Computed values

| Formula | Symmetry | System | Theory | Atomic volume [A^3/atom] | lab value |
|---|---|---|---|---|---|
| Be3Sn2P4Se | I-4m2 | - | DFT (r2SCAN) | 19.5 | - |
| Gd₅O₁₄TaTi₂ | P1, No. 1 | - | DFT (r2SCAN) | 12.8 | - |
| Sc3Hf4Ir4Pt3Sb7 | R3m | - | DFT (r2SCAN) | 21.0 | - |
| Ca₂LaLi₄Te₂ | P4/nmm, No. 129 | no spin | DFT (r2SCAN) | 28.7 | - |
| AgCdLiSe₄Sn | I4̄, No. 82 | - | DFT (r2SCAN) | 27.0 | - |
| O₂Te | I4₁/amd, No. 141 | - | hybrid DFT (HSE06) | 16.0 | O2Te (P41212): volume = 14.70 Å³/atom (diffraction) |
| As₆F₄H₆Si₁₁ | P3, No. 143 | - | DFT (r2SCAN) | 19.4 | - |
| BaO₃Zn₂ | Immm, No. 71 | - | hybrid DFT (HSE06) | 13.3 | - |
| Li₂MgSbScSn | P3m1, No. 156 | - | hybrid DFT (HSE06) | 20.9 | - |
| CdBi2O | Pmna | - | DFT (r2SCAN) | 24.4 | - |
| CaNb₂O₈Th | C2, No. 5 | - | DFT (r2SCAN) | 13.0 | - |
| CuLiSe₂Sn₂Te | R3m, No. 160 | - | hybrid DFT (HSE06) | 24.4 | - |